Calculated properties

When La2O3 (lanthanum(III) oxide) (Pnma, no. 62) is calculated with r2SCAN (remark: without LO-TO splitting), the top optical phonon is 534 cm⁻¹. When La2O3 (P-3m1) is measured, the highest zone-centre phonon is 408 cm⁻¹ (single crystal, Raman spectroscopy).